First-principles data

rVV10 gives Nb2Te in P4/nmm a cell volume per atom of 22.4 Å^3/atom.

HSE06 hybrid DFT gives PtPdSi4 in P4/mmm (at 5 GPa) a cell volume per atom of 15.3 Å^3/atom.

HSE06 hybrid DFT predicts that Pb5C2Ge3 in R3m (at 4 GPa) has a cell volume per atom of 24.6 Å^3/atom.

DFT-LDA predicts that fluorite-type PtIn2 (+2.4% (111) biaxial strain) has a cell volume per atom of 21.6 Å^3/atom. Measurements on unstrained PtIn2 (Fm-3m) find a volume of 21.48 Å³/atom (diffraction).

MACE-MPA-0 (machine-learned potential) predicts that WCu4 in I4/mmm has a cell volume per atom of 12.8 Å^3/atom.

DFT (PBEsol) gives RuWO5 in Amm2 a cell volume per atom of 12.8 Å^3/atom.

r²SCAN0 predicts that TlRhF6 in R-3 has a cell volume per atom of 13.5 Å^3/atom.

vdW-DF3-opt2 predicts that Ag2CaCl4 in C2/m has a cell volume per atom of 25.2 Å^3/atom.